First-principles data

Si4GeSn3 (P3m1), (0001)-plane biaxial strain: -1.6% by r2SCAN => strain normal to the (0001) plane 0.629 %
B27 FeB by HSE06 => density of states within about 0.2 eV of the Fermi level 0.193 states/eV per atom, spin polarisation near the Fermi level -37.17 %, largest spin moment on one atom 3.060 μB [measured: ordered moment 1.1 μB (for Fe, 4 K, magnetisation)]
B2AsSb (R3m) by SG4 => shear modulus (Hill average) 99.94 GPa, Young's modulus (Hill average) 235.8 GPa, elastic constant C11 264.1 GPa, elastic constant C12 55.12 GPa, elastic constant C13 43.49 GPa
SiSe2 (Ibam), +0.75% [100] uniaxial strain by SCAN0 => calculated smallest direct gap 4.010 eV
Pd5ZnSb (P4/mmm) by r2SCAN (remark: doubtful) => density of states within about 0.2 eV of the Fermi level 0.427 states/eV per atom
Ba2In2O5 (P21/c) by PBEsol => formation energy -2.00 eV/atom
orthorhombic SrCuO2, at p = 10 GPa by SG4 => density of states within about 0.2 eV of the Fermi level 0.168 states/eV per atom
MnNi3Co (I4mm) by PBEsol => magnetic moment 1.37 μB/atom
Sc4As2Se3 (C2/m), +1.5% [010] uniaxial strain by HSE06 => calculated band gap 0.82 eV
PtNiCu3Al5 (P4mm) by r2SCAN+rVV10 => formation energy -0.46 eV/atom
YAg2Ga2 (I4/mmm), same cell size and shape as YAg2Si2 by HSE12s => calculated band gap 0.00 eV
Ir3Pd5 (C2/c) by PET-MAD-S 1.6 (machine-learned potential) => bulk modulus 216 GPa